Calculated properties

At the DFT (r2SCAN) level, Au2Ag4In3Sn (Amm2) shows a density of 10.60 g/cm³, a mean distance to the nearest neighbour of 2.834 Å, a lattice constant a of 5.202 Å, a lattice constant b of 5.224 Å, a mean distance from In to its 10 nearest neighbours of 3.041 Å and a mean distance from Sn to its 10 nearest neighbours of 3.059 Å.
At the DFT (PBEsol) level, Cl substituting for O in pyrite-type PbO2 (1 of 16 replaced) shows a substitution energy of 0.79 eV.
According to r2SCAN50, double perovskite La2ZnTiO6 has a calculated widest gap near the Fermi level of 8.255 eV and a calculated gap between filled and empty levels of 8.255 eV. In experiments on it, the band gap is 3.9 eV (powder, diffuse reflectance).
According to DFT (PBEsol), ordered In0.75Ga0.25Te (R-3m) (remark: without LO-TO splitting) has a highest zone-center phonon frequency of 129 cm-1.